Simulation summary

niobium trisulphide-I (#2), bismuth on the niobium site (BiNb) (site 1 of 2), 1 out of 8 by HSE06 => calculated max. energy gap near EF 0.962 eV, calculated HOMO-LUMO energy gap ΔEHL 0.962 eV [experiment: undoped NbS3 (P-1): band gap 1.0 eV (photoconduction edge)]